Calculated properties

According to PBE, MnAu2 (I4/mmm) has a density of states within about 0.4 eV of the Fermi energy of 0.354 states/eV per atom, a near-EF spin polarization of -5.42 % and a maximum local spin moment of 3.881 μB. Experimentally, it has an ordered moment of 3.6 μB (powder, for Mn, 0 K, neutron diffraction).